Computed values

- TeAsCl (C2/m): evGW0@r²SCAN calculated lowest direct bandgap 1.863 eV
- SiTe₂ (silicon ditelluride) (Pa-3): r²SCAN+rVV10 average volume per atom 25.8 A^3/atom
- Fe₃CoNi₄ (P4/mmm): PBEsol net magnetization 1.48 μB/atom
- Ga2Al3BAs6 (Cm), +2.4% biaxial strain in the (010) plane: LAK harmonic mean of the directional hole effective masses 0.214 m_e
- Ca₂Cu₂Zn (Immm): MACE-MPA-0 (machine-learned potential) (remark: without LO-TO splitting) highest optical phonon frequency at Γ 183 cm-1
- LaAgIn5 (P4/mmm): HSE06 bulk elastic modulus 53 GPa
- Au₆ZnGa (Pmmm): r2SCAN electronic DOS in a window of about ±0.4 eV centered on the Fermi energy 0.267 states/eV per atom
- LiY₂RuO₆ (P2₁/c), keeping the LiLa₂RuO₆ lattice: HSE06 highest spin magnetic moment among all atomic sites 2.199 Bohr magnetons
- Ti₂S₃Te (P3m1): r²SCAN+D3(BJ) average volume per atom 21.0 A^3/atom
- TiIr₅ (F-43m): vdW-DF-cx electronic DOS in a window of about ±0.2 eV centered on the Fermi energy 1.512 states/eV per atom
- Ba₂Pd₆GaAs (R-3m), -0.5% uniaxial strain parallel to [0001]: r²SCAN+rVV10 average volume per atom 21.5 A^3/atom
- Y3InS6 (Cmc21), -2.25% uniaxial strain along [100]: PBEsol calculated lowest direct bandgap 1.924 eV
- ferroelectric lithium tantalate (R3c): r2SCAN (remark: doubtful) conduction-band effective mass 1.07 m_e
- NaBaHgBi (F-43m): WC (remark: doubtful: it includes the strain energy of another functional's geometry) formation energy -0.64 eV per atom
- WPd₁₂ (Im-3): r2SCAN electronic DOS in a window of about ±0.4 eV centered on the Fermi energy 1.073 states/eV per atom, GH 52.90 GPa, Young's modulus (Voigt–Reuss–Hill average) 144.2 GPa, elastic stiffness constant C11 258.3 GPa, elastic stiffness constant C12 133.1 GPa, elastic stiffness constant C44 47.28 GPa
- B₅P₂AsSb₂ (P1), P1 site ordering, fraction of unlike pairs = 56%: LDA harmonic mean of the directional hole effective masses 0.284 m_e
- CO2 (Pa-3): r²SCAN+rVV10 (remark: doubtful) average volume per atom 13.4 A^3/atom; vs experimental value: volume 14.82 Å³/atom (150 K, diffraction)
- Sc₃FeO₆ (Cmc2₁), NM calculation: WC calculated band gap 0.00 eV
- MnPt9Au2 (P4/mmm), -1.5% biaxial strain in the (100) plane: optB88-vdW calculated band gap 0.00 eV
- NbPt5Zn2 (I4/mmm), -3% biaxial strain in the (001) plane, other dimensions held: MS-PBEl electronic DOS in a window of about ±0.2 eV centered on the Fermi energy 0.383 states/eV per atom
- MnCoSn (I4mm): HISS calculated band gap 0.00 eV
- stannite-type Cu₂CdSiTe₄, -4.5% (100) biaxial strain, out-of-plane dimension fixed: HSE06 calculated lowest direct bandgap 1.471 eV
- Au₄CuIn₅ (P3m1): r2SCAN crystal density 10.41 g/cc, mean nearest-neighbor separation 2.764 Å, lattice parameter along the a axis 4.307 Å, c 14.16 Å, ⟨d⟩ from the Au site to its 12 NNs 3.344 Å
- La₄PTe₃ (Cmmm): PBEsol electronic DOS in a window of about ±0.2 eV centered on the Fermi energy 0.493 states/eV per atom